{"compound": "3R-tungsten disulfide", "method": "PET-OMat-S+D3(BJ) (machine-learned potential)", "volume [Å3/atom]": 17.6, "expt.": "volume = 17.74 Å³/atom (diffraction)"}
{"compound": "CsRb2MgI5", "space_group": "Immm", "method": "PET-OMat-S (machine-learned potential)", "volume [Å3/atom]": 48.5}
{"compound": "half-Heusler TiIrAs", "method": "HSE12s", "volume [Å3/atom]": 16.7}
{"compound": "RuAl3", "space_group": "P4/nmm", "method": "rev-vdW-DF2", "volume [Å3/atom]": 14.5}
{"compound": "Hf3Fe2Ni", "space_group": "P4/mmm", "method": "r²SCAN+rVV10", "volume [Å3/atom]": 15.2}
{"compound": "CsCaCl3", "space_group": "P4/mbm", "method": "DFT (r2SCAN)", "volume [Å3/atom]": 31.7}
{"compound": "Ca2SnTe3", "space_group": "Immm", "method": "DFT-PBEsol", "volume [Å3/atom]": 31.4}
{"compound": "PdPtB2", "space_group": "I-4m2", "system": "external pressure of 4.5 GPa", "method": "r²SCAN+SOC", "volume [Å3/atom]": 13.2}
{"compound": "MoNi3Al2", "space_group": "P4/mmm", "method": "optPBE-vdW", "volume [Å3/atom]": 12.5}
{"compound": "Ge6SiC", "space_group": "P3m1", "system": "+1.5% isotropic strain within the (0001) plane", "method": "hybrid DFT (HSE06)", "volume [Å3/atom]": 20.3}
{"compound": "1T-platinum disulfide", "space_group": "P-3m1", "method": "r²SCAN+rVV10", "volume [Å3/atom]": 18.7, "expt.": "volume = 18.26 Å³/atom (diffraction)"}
{"compound": "YCsO2", "space_group": "P6_3/mmc", "method": "DFT (r2SCAN)", "volume [Å3/atom]": 20.6}